{"formula": "chalcopyrite zinc silicon arsenide", "case": "Ge at the Zn position, dopant: Ge, 10%", "xc": "HSE06", "computed largest Eg near the Fermi energy [eV]": 0.993, "computed occupied-unoccupied gap [eV]": 0.407, "lab value": "undoped ZnSiAs2 (I-42d): band gap = 1.7 eV"}
{"formula": "ThSrK2S4", "sg": "P2/m", "case": "neutral K-site vacancy (site 1 of 2), periodic cell with 48 atoms", "xc": "B3PW91", "computed largest Eg near the Fermi energy [eV]": 3.202, "total spin moment ms of the cell [μB]": 1, "max. atomic spin moment ms [μB]": 0.082}
{"formula": "barium holmium tantalate", "sg": "I4/m", "xc": "r²SCAN", "remark": "doubtful", "computed largest Eg near the Fermi energy [eV]": 2.813}
{"formula": "ordered W0.5Mo0.5S1.75Te0.25", "sg": "Pm", "xc": "HSE06+D3(BJ)", "computed largest Eg near the Fermi energy [eV]": 1.182, "computed occupied-unoccupied gap [eV]": 1.182}